When unstrained PdCu4 (P42/m) is measured, the volume is 12.44 Å³/atom (diffraction). We ran GGA-PBEsol on PdCu₄ [I4/m, #87] (uniaxially strained by +0.75% along [001]) and found that its volume per atom is 12 Å³/atom.
Experiment gives SrIn2O4 (Pnma) a volume of 13.10 Å³/atom (diffraction). We ran r²SCAN+rVV10 on calcium ferrite-type SrIn₂O₄ and found that its volume per atom is 13 Å³/atom.
When ScHf₃N₄ [Pm-3m, #221] is calculated with AM05, the volume per atom is 11 Å³/atom.
When LiScIrAs [F-43m, #216] is calculated with MS2, the volume per atom is 15 Å³/atom.